First-principles data

formula; space group; system; theory; remark; result; measured
SnGeSSe (11-20); #160; 6.0 Å slab; PBEsol; -; electron affinity 4.1 eV; -
B2NAs; #160; -; SevenNet-0 (machine-learned potential); doubtful: it relaxed to a cell whose proportions differ from the given one's by over 8%; volume 9 Å³/atom; -
Na; Im-3m; -; PBEsol; -; density of states within about 0.4 eV of the Fermi level 0.467 states/eV per atom; -
AuCu3; #187; neutral antisite Au on the Cu sublattice (Au_Cu) (next to 12 Cu), supercell size: 36 atoms; PBE; -; density of states within about 0.4 eV of the Fermi level 0.301 states/eV per atom; -
M'-yttrium orthotantalate (010); -; 5.4 Å slab; PBEsol; -; electron affinity 3.0 eV; -
WMo3SSe7; #8; 2D form, 1-layer-thick film; PBE+D3(BJ); -; theoretical smallest direct gap 1.522 eV; -
orthorhombic tridymite (silicon(IV) oxide); #20; (110) surface, 13.1 Å slab; PBE; -; electron affinity 4.4 eV; SiO2 (amorphous): electron affinity 0.9 eV (298 K)
LiAg3Pd2H4; Amm2; (010) surface, 4.6 Å film; r²SCAN; -; work function 4.5 eV; -
Sb4Se3Te3; Pm; -; PET-MAD-S 1.6 (machine-learned potential); doubtful: it includes the strain energy of another functional's geometry; energy of formation -0.2 eV/atom; -
CoNiSi2; -; slab cut parallel to the (110) plane, film thickness ca. 9 Å, Miller indices {110} in the underlying tetragonal lattice, Cu substitution at the outermost Co positions; PBE; -; "mean distance to the nearest neighbour 2.322 Å; height between the outermost atoms 7.061 Å; distance from a replaced site to the nearest atom of the rest of the film 2.337 Å"; -
full-Heusler Co2FeSi (110); -; 7.9 Å slab; PBE; doubtful; density of states within about 0.2 eV of the Fermi level 0.593 states/eV per atom; -
chalcopyrite silver gallium ditelluride; -; -; PET-OMAD-S (machine-learned potential); -; volume 30 Å³/atom; volume 29.51 Å³/atom (diffraction)
PtCu2; #139; -; r²SCAN; -; density of states within about 0.4 eV of the Fermi level 0.392 states/eV per atom; -
TiPtSi2 (100); #31; 8.1 Å slab; r²SCAN; doubtful: it includes the strain energy of another functional's geometry; surface energy 1.1 J/m2; -
HfZrO4; Pc; (010) surface, 5.2 Å film; PBEsol; doubtful: the cells may differ in a second way, such as a distortion that only some of them made, so their differences needn't come from the stated change; ionization energy 7.3 eV; -
FeCo4 (001); #71; 18.9 Å slab; vdW-DF-cx; doubtful: it includes the strain energy of another functional's geometry; surface energy 3.2 J/m2; -
RuCoRh; #156; -; WC; -; "density of states within about 0.4 eV of the Fermi level 1.296 states/eV per atom; spin polarisation near the Fermi level -8.49 %; largest spin moment on one atom 1.305 μB"; -
ZrGeTe4 (110); #36; 7.7 Å slab; PBE; -; theoretical smallest direct gap 0.426 eV; -
ordered W0.4Mo0.6 (100); #12; 6.4 Å slab; PBEsol; -; work function 4.2 eV; -
Ca2BiNbO6; Amm2; Pb substituting for Ca, 1 in 8; r²SCAN; -; substitution energy 4.1 eV; -
YbSi; #63; -; PBEsol; -; volume 22 Å³/atom; -
In2SeS; Cm; sheet, 2 layers; PBE0@PBE; doubtful; electron affinity 4.1 eV; -
ordered In0.6Al0.4P; #160; -; PBE; -; hole mass (harmonic mean over directions) 0.253 m_e; -
Cd2Zn4S3TeSe2; #8; -; PBE; doubtful; hole mass (harmonic mean over directions) 0.518 m_e; -